MnPt3 (P63/mmc), (0001) surface, 4.5 Å film by DFT-PBEsol => net magnetic moment 1.1 μB per atom
TaBiO<sub>4</sub> (P-1), S at the O position (site 3 of 8), 1/16 substitution by DFT-HSE06 => calculated widest gap near the Fermi level 3.566 eV, calculated gap between filled and empty levels 3.566 eV [lab value: undoped TaBiO4 (P-1): band gap 2.77 eV (powder, UV-visible diffuse reflectance)]
Pd2Co2Ni2Si2Ge (Pm) by DFT-PBEsol => volume 12 Å³ per atom
Ga<sub>2</sub>ZnSr (Cmcm), (010) surface, 10.6 Å slab by DFT-HSE06 (remark: doubtful) => density of states within about 0.2 eV of the Fermi level 0.280 states/eV per atom
CrBaO<sub>4</sub> (Cmcm) by DFT-PBEsol (remark: without LO-TO splitting) => highest zone-center phonon frequency 932 cm⁻¹
Pt4GaSn (P4/mmm), (101) surface, 6.8 Å film by DFT-PBEsol (remark: doubtful) => density of states within about 0.2 eV of the Fermi level 0.465 states/eV per atom
PdSr<sub>2</sub> (I4/mmm), Li at the Pd position, 1/9 substitution by PET-OMAD-S (machine-learned potential) => substitution energy 1.2 eV
InCu<sub>4</sub>Pd (F-43m), Mg at the In position, 1/4 substitution by PET-MAD-S 1.6 (machine-learned potential) => substitution energy -0.5 eV
Co3Si (P63/mmc), Sn substituting for Co, 1 in 18 by SG4 => density of states within about 0.4 eV of the Fermi level 1.298 states/eV per atom
Ga<sub>7</sub>P<sub>6</sub>Sb (R3m), neutral P vacancy (site 6 of 6), pure-element reservoirs, 42-atom supercell by DFT (LDA) (remark: doubtful: it includes the strain energy of another functional's geometry) => formation energy 3.3 eV
Ni<sub>4</sub>PtFe<sub>3</sub> (R-3m) by DFT-HSE06 (remark: doubtful: the cells may be in different spin or electronic states, so their differences needn't come from the stated change) => density of states within about 0.4 eV of the Fermi level 0.353 states/eV per atom, spin polarisation near the Fermi level -52.29 %, largest spin moment on one atom 3.297 μB
Cu<sub>2</sub>PdSi (Fmmm) by DFT-PBEsol => volume 12 Å³ per atom